[MACE-MPA-0 (machine-learned potential)] Zn2CdMgO4 (#156), P3m1 site ordering, fraction of unlike pairs = 20%: atomic volume = 13.4 Å^3/atom
[DFT (PBE)] AlNbHfC (#164) (remark: doubtful: it includes the strain energy of another functional's geometry): enthalpy of formation = -0.65 eV per atom
[DFT (PBEsol)] GaSc5N6 (Amm2), -1.5% biaxial strain in the (001) plane: directionally averaged hole effective mass (harmonic mean) = 0.372 m_e, ΔE vs. the undeformed cell = 4.736 meV per atom, mean biaxial stress (tension positive) = -3.899 GPa
[SevenNet-l3i5 (machine-learned potential)] PbSi3C3Sn (#156) (remark: doubtful: it relaxed to a cell whose proportions differ from the given one's by over 8%): elastic stiffness c44 = 23.00 GPa
[MACE-MPA-0 (machine-learned potential)] cubic AlAs, -1% uniaxial strain parallel to [111]: atomic volume = 23.3 Å^3/atom; vs measured: unstrained AlAs (F-43m): volume = 22.67 Å³/atom (diffraction)
[SCAN] Al4InP5 (#160), -3% uniaxial strain parallel to [0001]: atomic volume = 21.0 Å^3/atom
[PBE0@PBE] Al3Ga2InP6 (#8): computed direct band gap = 3.072 eV
[optB86b-vdW] HfN (P63/mmc): atomic volume = 11.5 Å^3/atom; vs measured: HfN (Fm-3m): volume = 11.53 Å³/atom (diffraction)
[HSE06@PBE] Ga6Se7 (#11): computed energy gap = 1.19 eV
[PET-OMat-S (machine-learned potential)] ScLiTe2 (#166) (remark: without LO-TO splitting): highest-frequency Γ mode without LO–TO splitting = 258 1/cm
[DFT (PBEsol)] Al2CoIr (#123), [110] axis strained by +2%, remaining dimensions unchanged: mean distance to the closest neighbouring atom = 2.499 Å, shortest bond length from Co to its first coordination sphere = 2.475 Å, maximum first-shell Co–neighbour separation r_max = 2.509 Å
[r2SCAN meta-GGA] Ga4N3As (#38), external pressure of 1.5 GPa: atomic volume = 13.8 Å^3/atom
[DFT (PBEsol)] Ag (#225), -2% uniaxial strain parallel to [001]: atomic volume = 16.6 Å^3/atom; vs measured: unstrained Ag (Fm-3m): volume = 16.87 Å³/atom (diffraction)
[DFT (PBE)] Mg5S4Te (#119): enthalpy of formation = -1.28 eV per atom
[PET-OMAD-S (machine-learned potential)] Ti4GeSi7 (#5), -1.5% uniaxial strain parallel to [001]: ΔE vs. the undeformed cell = 3.564 meV per atom, uniaxial stress (tension positive) = -5.566 GPa
[DFT-LDA] ZnNiAg (#189): density of states N(E) averaged over approximately E_F ± 0.2 eV = 0.426 states/eV per atom
[SevenNet-0 (machine-learned potential)] 2H-AgInO2 (P63/mmc): atomic volume = 15.4 Å^3/atom; vs measured: AgInO2 (R-3m): volume = 14.63 Å³/atom (diffraction)
[HSE06@PBE] Sb2O2Te (#160): computed energy gap = 0.65 eV
[rev-vdW-DF2] Ti2VMoSe8 (#10): theoretical density = 5.880 g cm⁻³, mean distance to the closest neighbouring atom = 2.529 Å, length of lattice vector a = 5.909 Å, unit-cell edge length b = 3.415 Å, c = 12.24 Å, β angle of the conventional unit cell = 90.07 degrees
[MACE-MPA-0 (machine-learned potential)] Ga4Al3As6Bi (#119): Voigt–Reuss–Hill shear modulus = 27.13 GPa, Hill-averaged Young's modulus = 71.09 GPa, elastic stiffness c11 = 104.0 GPa, elastic stiffness c12 = 26.86 GPa, elastic stiffness c13 = 52.04 GPa, elastic stiffness c33 = 93.55 GPa
[DFT (PBEsol)] Ta2O5 (#65): computed direct band gap = 2.702 eV; vs measured: Ta2O5 (Amm2): band gap = 4.0 eV (powder, diffuse reflectance)
[DFT (PBEsol)] Ga3NPAs (Cm), -2% biaxial strain in the (001) plane: length of lattice vector a = 11.98 Å, unit-cell edge length b = 3.601 Å, c = 5.229 Å, theoretical density = 5.334 g cm⁻³, mean distance to the closest neighbouring atom = 2.099 Å, shortest bond length from Ga to its first coordination sphere = 1.944 Å
[DFT (PBE)] SnCdSSe (#160): computed direct band gap = 0.557 eV
[r2SCAN+D3(BJ)] defect chalcopyrite Ga2CdTe4, ε_biax = +1.2% in the (001) plane: computed direct band gap = 1.645 eV